First-principles data

crystal & symmetry & theory & remark & result & lab value \\
\hline
BaLu$_{2}$NiO$_{5}$ & Immm & DFT (PBE) & - & largest atom-resolved magnetic moment 1.38 Bohr magnetons; J$_{s}$ 0.00 T; energetic preference for ferromagnetism over the lowest-lying alternative ordering -146 meV per magnetic atom & - \\
Ho$_{2}$NiPt$_{7}$ & Pm & r2SCAN meta-GGA & 4f moments left out & largest atom-resolved magnetic moment 0.91 Bohr magnetons; J$_{s}$ 0.00 T; absolute spin polarisation at the Fermi level 0.0 %; energetic preference for ferromagnetism over the lowest-lying alternative ordering -15 meV per magnetic atom & - \\
UTcB$_{4}$ & Cmmm & r2SCAN meta-GGA & - & largest atom-resolved magnetic moment 1.35 Bohr magnetons; J$_{s}$ 0.00 T; absolute spin polarisation at the Fermi level 0.0 %; energetic preference for ferromagnetism over the lowest-lying alternative ordering -21 meV per magnetic atom & - \\
Ce$_{2}$CoIn$_{8}$ & P4/mmm & r2SCAN meta-GGA & - & largest atom-resolved magnetic moment 1.07 Bohr magnetons; J$_{s}$ 0.00 T; absolute spin polarisation at the Fermi level 0.0 % & - \\
Nb$_{3}$Co$_{2}$Ga & Fd-3m & r2SCAN meta-GGA & - & largest atom-resolved magnetic moment 1.41 Bohr magnetons; J$_{s}$ 0.38 T; absolute spin polarisation at the Fermi level 33 %; energetic preference for ferromagnetism over the lowest-lying alternative ordering 5 meV per magnetic atom & - \\
NdMnReO$_{6}$ & P312 & r²SCAN+U & 4f moments left out & largest atom-resolved magnetic moment 4.09 Bohr magnetons; J$_{s}$ 0.48 T; energetic preference for ferromagnetism over the lowest-lying alternative ordering 1 meV per magnetic atom & - \\
Eu$_{2}$PI$_{2}$ & P-3m1 & DFT (PBE) & - & largest atom-resolved magnetic moment 6.54 Bohr magnetons; J$_{s}$ 0.80 T; absolute spin polarisation at the Fermi level 100 %; energetic preference for ferromagnetism over the lowest-lying alternative ordering 0.0 meV per magnetic atom & - \\
CuFeS$_{2}$ & R3m & r2SCAN meta-GGA & - & largest atom-resolved magnetic moment 3.34 Bohr magnetons; J$_{s}$ 0.00 T; energetic preference for ferromagnetism over the lowest-lying alternative ordering -204 meV per magnetic atom & CuFeS2 (chalcopyrite, tetragonal, I-42d): ordered moment 3.85 μB (for Fe, powder neutron diffraction) \\